According to PBE, a Br_S center in CdZnSeS [I212121] (on 1 of 8 sublattice sites) has a calculated width of the largest electronic gap close to E_F of 0.923 eV and a calculated gap between the highest occupied and lowest unoccupied levels of 0.000 eV. As measured, Cd0.5Zn0.5S0.5Se0.5 (wurtzite, P63mc) has a band gap of 2.43 eV (film, 300 K, optical transmission).
At the r2SCAN level, the (001) surface of simple cubic germanium (slab thickness = 13.5 Å) shows a γ_surf of 0.5 J/m². As measured, Ge (Fd-3m) has a surface energy of 1.06 J/m² ({111} implied).